Simulation summary

Formula	Space group	Case	lab value	Method	Remark	Result
zinc-blende CdS	-	uniaxial [001] strain of +1%, laterally clamped	unstrained CdS (sphalerite, F-43m): band gap = 2.4 eV	DFT (LDA)	-	calculated minimum vertical band gap 0.775 eV
Sc2YAl2N5	R3m	-1.5% biaxial strain in the (0001) plane	-	HISS	-	calculated minimum vertical band gap 2.611 eV; strain-induced change in total energy 8.501 meV atom⁻¹; average in-plane normal stress (+ tensile, − compressive) -8.787 GPa
chalcopyrite P₂SnZn	-	-	band gap = 1.66 eV (298 K, direct)	HISS+SOC	-	calculated minimum vertical band gap 2.048 eV
CdI2-type S₂Si	-	+0.5% [112̄0] uniaxial strain	-	HSE06+D3	-	calculated minimum vertical band gap 2.904 eV; strain-induced change in total energy 0.284 meV atom⁻¹; uniaxial stress σ (positive in tension) 1.004 GPa
orthorhombic BaLiN	Pnma	-	-	DFT-PBEsol	-	calculated minimum vertical band gap 0.511 eV
cubic H₆NaRuSc	F4̄3m	fixed NaYRuH₆ cell	-	GW (G0W0 from r2SCAN)	-	calculated minimum vertical band gap 3.528 eV
tetragonal Al₃As₂N	I4̄m2	+1.5% [110] uniaxial strain	-	DFT-HSE06	-	calculated minimum vertical band gap 1.044 eV
monoclinic Al₃BP₂Sb₂	Cm	-	-	HSEsol+SOC	doubtful	calculated minimum vertical band gap 0.296 eV
orthorhombic BaCuScTe₃	Cmcm	-	-	DFT-HSE06	-	calculated minimum vertical band gap 1.292 eV
rhombohedral C₂SiTi	R3m	+1% [0001] uniaxial strain	-	sX-LDA	-	calculated minimum vertical band gap 1.899 eV
triclinic ordered Ba₂GeSe₀.₅S₃.₅	P1	fixed Ba₄Si₂SeS₇ cell	-	DFT-HSE06	-	calculated minimum vertical band gap 3.202 eV
KZrF5	Immm	-0.5% biaxial strain in the (001) plane	-	DD-r2SCANH	-	calculated minimum vertical band gap 12.81 eV
rhombohedral ordered In₀.₂Ga₀.₆Al₀.₂P	R3m	-	-	HISS+SOC	-	calculated minimum vertical band gap 2.317 eV
cubic AuCaSbSr	F4̄3m	-	-	evGW0@r2SCAN	-	calculated minimum vertical band gap 0.816 eV
trigonal Cl₆Cs₂NaRh	P3̄m1	-	-	DD-RSH-CAM	-	calculated minimum vertical band gap 6.311 eV
trigonal Na₂PbSe₂	P3̄m1	-	-	r2SCAN+D3(BJ)	-	calculated minimum vertical band gap 1.960 eV
B2NP	P3m1	+2% biaxial strain in the (10-10) plane	-	GFN1-xTB (tight binding)	-	calculated minimum vertical band gap 0.735 eV
monoclinic KNaScSe₄Y	P2/m	-	-	SOGGA	-	calculated minimum vertical band gap 1.450 eV
tetragonal BeO	P4₂/mnm	-0.5% [001] uniaxial strain	unstrained BeO (P63mc): band gap = 10.6 eV	GLLB-SC	-	calculated minimum vertical band gap 10.99 eV
tetragonal Na₃Se₄Ta	I4̄2m	1.5 GPa	-	DFT-r2SCAN	-	calculated minimum vertical band gap 2.900 eV
orthorhombic Be₄HgSe₄Te	Imm2	-	-	DFT-r2SCAN	-	calculated minimum vertical band gap 1.794 eV
orthorhombic ordered In₀.₅Ga₀.₅P	Cmmm	-	In0.5Ga0.5P (alloy, F-43m): band gap = 1.9 eV (295 K)	B1WC	-	calculated minimum vertical band gap 1.826 eV
orthorhombic Au₂BiNa₄P	Amm2	-	-	HISS	-	calculated minimum vertical band gap 0.866 eV; directionally averaged hole effective mass (harmonic mean) 0.418 m₀; VRH shear modulus G 14.34 GPa; Hill-averaged Young's modulus 36.94 GPa; Poisson's ratio ν_H in the Hill approximation 0.288; speed of sound (longitudinal, polycrystalline) 2.803 km s⁻¹
GaAl5Sb6	C222	-	-	DFT-HSE06	-	calculated minimum vertical band gap 1.588 eV
Ba3SrNb2O9	P-3m1	-2.4% biaxial strain in the (0001) plane	-	M08-SO	-	calculated minimum vertical band gap 7.512 eV
MgIn2HfO6	R3	-3% uniaxial strain along [11-20]	-	DFT (LDA)	-	calculated minimum vertical band gap 2.621 eV
rhombohedral ordered In₀.₅Al₀.₅Sb₀.₁₂₅As₀.₈₇₅	R3m	-	-	rMGGAC	doubtful: the run may have ended in a false, metastable or unconverged electronic or spin state	calculated minimum vertical band gap 0.655 eV
Mg2Ga2S5	P-3m1	-	-	rVV10	-	calculated minimum vertical band gap 1.018 eV
rhombohedral AsGaO₃	R3m	-	-	RS-DDH	-	calculated minimum vertical band gap 6.185 eV
scheelite-type BaWO4	I41/a	+2.4% shear strain between [110] and [001]	-	DFT-PBEsol	-	calculated minimum vertical band gap 4.748 eV
monoclinic NbS₄Y	C2/c	-	-	GW (G0W0 from r2SCAN)	-	calculated minimum vertical band gap 1.303 eV
chalcopyrite-type CuN₂P	-	-	-	DFT-HSE06	-	calculated minimum vertical band gap 3.567 eV